DFT results

Calculations on Pb₁₅Tm₈SnSb₈O₄₈ (space group P1, no. 1) with r2SCANh (remark: 4f levels left out) yield a theoretical band gap of 3.55 eV.

With HSE, we obtain for Ag2InAlO4 (space group P-3m1) a theoretical band gap of 2.05 eV.

Calculations on Y15FeGe16O56 (space group Cm) with r²SCAN yield a theoretical band gap of 2.09 eV.

With r2SCANh, we obtain for Ag16GaAl15Se8S24 (space group P1) a theoretical band gap of 2.91 eV.

With r2SCANh, we obtain for AgMg₁₅S₁₆ (space group I4/mmm, no. 139) a theoretical band gap of 0.81 eV.

With DD-RSH-CAM with spin-orbit coupling, we obtain for RhI₃ (space group C2/m, no. 12) a theoretical band gap of 1.86 eV. Experiment gives RhI3 (C2/m) an optical gap of 1.2 eV (powder).

With r2SCANh, we obtain for NaNbN₂ (space group R3̄m, no. 166) a theoretical band gap of 1.92 eV.

With HSE, we obtain for KGdMo₂O₈ (space group P1̄, no. 2) a theoretical band gap of 4.92 eV.